Computed values

Task: estimate the r²SCAN+rVV10 result for Mg2P2Se6 (R-3, #148).
Answer: volume 24 Å³ per atom
Measurements on it find a volume of 23.91 Å³/atom (diffraction).

Q: What does DFT (r2SCAN) give for Hf7Zr8WO32 (I-42m)?
A: The volume is 11 Å³ per atom.

Q: What does DFT (r2SCAN) give for MgRhO3 (P21/m, #11)?
A: The volume is 11 Å³ per atom.

Task: estimate the DFT (r2SCAN) result for NbCo2Al4 (R-3m, #166).
Answer: volume 14 Å³ per atom

Task: estimate the r²SCAN+rVV10 result for 3R-TaSe2.
Answer: volume 22 Å³ per atom
When TaSe2 (P63/mmc) is measured, the volume is 21.67 Å³/atom (diffraction).

Task: estimate the r²SCANh result for MgCd16Be7O24 (Pm, #6).
Answer: volume 12 Å³ per atom

Task: estimate the r²SCAN+rVV10 result for ordered GeSe0.5S0.5 (Pmc21, #26).
Answer: volume 22 Å³ per atom

Q: What does r²SCAN+rVV10 give for Bi2SbSe (R-3m)?
A: The volume is 30 Å³ per atom.

Task: estimate the DFT (r2SCAN) result for HfGe2O6 (C2/c).
Answer: volume 14 Å³ per atom

Q: What does r²SCANh give for InGa7Al24N32 (Cm)?
A: The volume is 11 Å³ per atom.

Q: What does r²SCAN+U give for SrMn2F6 (Pnma, #62)?
A: The volume is 14 Å³ per atom.

Q: What does r²SCAN+U give for Ca16MnV15O48 (P-1, #2)?
A: The volume is 11 Å³ per atom.

Q: What does DFT (r2SCAN) give for NiGa8Sn7F40 (P1, #1)?
A: The volume is 14 Å³ per atom.

Task: estimate the HSE06+D3 result for NaGeN (P63mc, #186).
Answer: volume 13 Å³ per atom

Task: estimate the DFT (r2SCAN) result for Tc3Si (Immm).
Answer: volume 14 Å³ per atom

Q: What does r²SCAN+rVV10 give for Ti2Ge (P-62m, #189)?
A: The volume is 16 Å³ per atom.

Task: estimate the DFT (r2SCAN) result for Al7Ta16AsO48 (Fmmm, #69) (no spin).
Answer: volume 11 Å³ per atom

Task: estimate the hybrid DFT (HSE06) result for SrGaTaO5 (C2/c, #15).
Answer: volume 14 Å³ per atom

Q: What does DFT (r2SCAN) give for CaAcHg2 (Fm-3m, #225)?
A: The volume is 30 Å³ per atom.

Task: estimate the DFT (r2SCAN) result for Y3Si3O10F (P21/c, #14).
Answer: volume 12 Å³ per atom
When it is measured, the volume is 12.29 Å³/atom (diffraction).

Task: estimate the DFT (r2SCAN) result for t-LaNbO4.
Answer: volume 14 Å³ per atom
Experimentally, LaNbO4 (C2/c) has a volume of 13.85 Å³/atom (diffraction).

Q: What does DFT (r2SCAN) give for ZrO2 (Pca21)?
A: The volume is 11 Å³ per atom.
When it is measured, the volume is 11.28 Å³/atom (diffraction).

Q: What does r²SCAN+rVV10 give for Y2CH2 (P-3m1, #164)?
A: The volume is 14 Å³ per atom.
In experiments on it, the volume is 13.88 Å³/atom (diffraction).

Task: estimate the DFT (r2SCAN) result for Heusler Co2FeSi.
Answer: volume 11 Å³ per atom